Rb2Al2Se3S in Cm
functional: r²SCAN
r2SCAN electronic dielectric constant: 3.60

EuTa$_{2}$NbO$_{6}$ in Immm
functional: r²SCAN
shear elastic modulus: 105 GPa
Young's modulus E: 268 GPa

MgS$_{2}$O$_{7}$ (magnesium pyrosulfate) in P-1
functional: HISS
computed E$_{g}$ (HISS): 9.04 eV
computed smallest vertical gap relative to the band gap E$_{g}$, both from HISS: 0.00 eV

Be2B2O5 in Cmc21
functional: r²SCAN
r2SCAN electronic dielectric constant: 2.93

LiMn5O6 in C222
functional: r²SCAN+U
crystallographic density D$_{x}$: 4.27 g/cm^3
E$_{hull}$ (compound itself excluded from the hull): 89 meV per atom

AgTcO$_{4}$ (silver pertechnetate) in I-42m
functional: r²SCAN+rVV10
average volume per atom: 14.5 Å3/atom
experimental value: AgTcO4 (I41/a): volume 13.84 Å³/atom (100 K, diffraction)

SrAl$_{2}$Te$_{4}$ in I422
functional: HSE
ΔE$_{f}$: -1.00 eV atom⁻¹

Hf$_{3}$Ta$_{2}$V$_{2}$O$_{13}$ in C2/m
functional: GGA-PBE
ΔE$_{f}$: -2.84 eV atom⁻¹

FeRhF$_{8}$ in C2/m
functional: r²SCAN
magnetization M: 0.00 μB/atom

Sc$_{3}$AlO$_{6}$ in R-3
functional: r²SCAN
ΔE$_{f}$: -3.72 eV atom⁻¹

KLiN$_{2}$ in P4$_{2}$/mmc
functional: GGA-PBE
magnetization M: 0.09 μB/atom

Gd2Y3P4 in R-3m
functional: r²SCAN+rVV10
crystallographic density D$_{x}$: 5.23 g/cm^3
E$_{hull}$ (compound itself excluded from the hull): 27 meV per atom
cohesive energy per atom: 5.61 eV atom⁻¹
DOS at E$_{F}$: 0.34 per eV per atom

Rb$_{2}$NiCl$_{6}$ in Fm-3m
functional: r²SCAN
r2SCAN electronic dielectric constant: 3.86

Nowotny–Juza lithium zinc nitride
functional: r²SCAN
ΔE$_{f}$: -0.38 eV atom⁻¹
experimental value: formation enthalpy -137 kJ/mol, or -0.475 eV/atom (powder, high-temperature oxide melt drop solution calorimetry)

Si in C2/c, no spin
functional: GGA-PBE
crystallographic density D$_{x}$: 2.65 g/cm^3
cohesive energy per atom: 4.30 eV atom⁻¹
DOS at E$_{F}$: 0.24 per eV per atom
experimental value: Si (Fd-3m): cohesive energy 4.63 eV per atom (0 K); Si (α): density 2.33 g/cm³ (298 K)

SiPO$_{3}$N in R3
functional: r²SCAN
average volume per atom: 17.9 Å3/atom

RbAgGe$_{2}$S$_{5}$ in P222$_{1}$
functional: HSE
computed smallest valence-to-conduction band separation at the same k-point: 3.01 eV

Pa3Sb4 in I-43d
functional: r²SCAN
remark: the magnetic order is undecided
maximum magnetic moment on an individual atom: 0.88 μB
magnetic polarization J: 0.18 T
magnitude of the spin polarisation P at the Fermi energy: 98 %
energy change from FM to the most stable non-FM ordering: 2 meV per magnetic atom

KCu$_{2}$F$_{5}$ in C2/c
functional: a study of an altermagnet's splitting in HSE06 (with r²SCAN's k-mesh correction)
mean altermagnetic spin-splitting energy calculated with the HSE06 hybrid functional: 0.058 eV

half-Heusler NbFeBi in F-43m
functional: r²SCAN
ΔE$_{f}$: 0.17 eV atom⁻¹

PrMn2As3O12 in P2
functional: r²SCAN
crystallographic density D$_{x}$: 5.42 g/cm^3
E$_{hull}$ (compound itself excluded from the hull): 41 meV per atom

perovskite calcium titanate in Pnma
functional: r²SCAN
magnetization M: 0.00 μB/atom

γ-cesium lead chloride
functional: GGA-PBE
ΔE$_{f}$: -1.57 eV atom⁻¹

Br in Pm-3n
functional: r²SCAN+D3
ΔE$_{f}$: 0.47 eV atom⁻¹